DFT results

When Hf2Zr2TiN5 [R-3m] (-1% biaxial strain in the (0001) plane) is calculated with SevenNet-l3i5 (machine-learned potential), the V/N is 11.4 A^3/atom. We ran r2SCAN+D3(BJ) on mercurous chloride [I4/mmm, #139] and found that its V/N is 27.2 A^3/atom. Experiment gives it a volume of 27.35 Å³/atom (diffraction). We ran DFT (PBEsol) on NiIrGeSi [Pmc2<sub>1</sub>, #26] (+3.6% uniaxial strain along [001]) and found that its V/N is 13.7 A^3/atom. When G-phase Al<sub>16</sub>Co<sub>7</sub>Zr<sub>6</sub> (+1% uniaxial strain along [001]) is calculated with EAM (force field), the V/N is 16.3 A^3/atom. We ran DFT-LDA on VTaS<sub>5</sub> [Pmm2, #25] (at 9 GPa) and found that its V/N is 18.4 A^3/atom. When PdNi3Sn4 [Pm] (+2% biaxial strain in the (100) plane) is calculated with DFT (PBEsol), the V/N is 17.2 A^3/atom. When Sc<sub>2</sub>Se<sub>2</sub>Te [R3m, #160] is calculated with rev-vdW-DF2, the V/N is 25.4 A^3/atom. We ran DFT (PBE) on MoCrO<sub>6</sub> [P4mm, #99] (remark: doubtful: it relaxed to a cell whose proportions differ from the given one's by over 8%) and found that its V/N is 14.9 A^3/atom.